Computed values

r2SCAN+rVV10 predicts that ReMo₂TaS₈ (space group Pmm2) (ε_biax = -1.5% in the (010) plane) has a near-Fermi-level density of states (DOS, window half-width ≈ 0.4 eV) of 0.390 states/eV per atom. LDA gives CdI2-type FeBr2 (space group P-3m1) a near-Fermi-level density of states (DOS, window half-width ≈ 0.4 eV) of 1.023 states/eV per atom and a highest spin moment of any atom of 3.430 Bohr magnetons. In the lab, it shows an ordered moment of 3.9 μB (for Fe). PBEsol gives Ru₅Si₃ (space group P6₃/mcm) (constrained to the Fe₅Si₃ lattice) a near-Fermi-level density of states (DOS, window half-width ≈ 0.4 eV) of 0.696 states/eV per atom. PBEsol predicts that NbTaC₂ (space group P-6) (uniaxially strained by +2.25% along [0001]) has a near-Fermi-level density of states (DOS, window half-width ≈ 0.4 eV) of 0.543 states/eV per atom.